DFT results

[HSE06 with spin-orbit coupling where it matters, at 300 K] cubic pyrochlore Cd2Nb2O7: HSE06 electron DOS mass = 0.37 m₀
[r2SCAN+rVV10] In3SbTe2 in Immm: shear modulus of elasticity = 27 GPa, Young's modulus of elasticity = 68 GPa
[HSE06 with spin-orbit coupling] wurtz-stannite Cu2HgSiS4: calculated VBM–CBM gap = 1.6 eV
[derived from the study of a defect (r2SCAN, against HSE06's band edges), and from the study of self-trapping (r2SCAN, with the carrier's self-interaction removed)] CaC2-type BaO2: energy cost of replacing a hole with a proton = 0.73 eV
[r2SCAN+rVV10] Cd2Zn2Te3Se(11-1) in C2: specific surface energy = 0.4 J/m^2
[r²SCAN] Th6Mn23-type Zr6Fe23: ΔE_f = -0.1 eV atom⁻¹
[r²SCAN] CaNi5As2 in Immm: average volume per atom = 14 Å3/atom
[HSE] BaGe2O5 in Cmce: ΔE_f = -2.1 eV atom⁻¹
[r²SCAN] LaRhAs in I4_1md, V_La (q = 0) center, lanthanum-rich environment: E_f = 4.9 eV
[rev-vdW-DF2] rhombohedral Bi2Se3 in R-3m: ρ = 7.47 g/cm³, formation energy with respect to competing phases = -68 meV atom⁻¹; vs lab value: density = 7.51 g/cm³ (tetradymite)
[the study of a defect in HSE06 (with r2SCAN+rVV10's lattice and size correction)] WSeS in P-3m1, Mg_i center: donor level below the CBM (HSE06) = 0.10 eV, deepest defect level from the nearest band edge (HSE06) = 0.29 eV
[r2SCAN+rVV10] orthorhombic SrPbO3 in Pnma: ΔE_f = -2.0 eV atom⁻¹; vs lab value: formation enthalpy = -949.4 kJ/mol, or -1.968 eV/atom (powder, 298.15 K, isoperibol solution calorimetry in 6M HCl)